{"compound": "trigonal Ga5AlAs6", "space_group": "P3m1, trigonal", "system": "(0001) plane strained biaxially by +2.4%, remaining dimensions unchanged", "method": "HSE06@PBE", "calculated band gap [eV]": 0.83}
{"compound": "tetragonal HfV2H4", "space_group": "I41/a, tetragonal", "system": "(100) in-plane biaxial strain of -2%", "method": "PBE", "calculated band gap [eV]": 0.00}
{"compound": "InGaN2", "space_group": "P3m1", "method": "GW (G₀W₀@PBE)", "calculated band gap [eV]": 0.95, "expt.": "In0.5Ga0.5N (alloy, wurtzite, P63mc): band gap 1.75 eV (film, 295 K, optical absorption)"}
{"compound": "SnGe2SiO8", "space_group": "P2/m", "system": "+1% biaxial strain in the (001) plane, other dimensions held", "method": "PBE+D3(BJ)", "calculated band gap [eV]": 1.32}